{"compound": "CuCrO2", "space_group": "C2/m", "method": "rev-vdW-DF2", "largest local magnetic moment (spin contribution) [μB]": 2.683, "observed": "CuCrO2 (R-3m): ordered moment 2.8 μB (single crystal, for Cr, 5 K, neutron diffraction)"}